Computed values

crystal, system, method, mean atomic volume [Å³ per atom], experiment
eta2-AlCu, relaxed from C2/m, MACE-MPA-0 (machine-learned potential), 14.0, volume 14.03 Å³/atom (diffraction)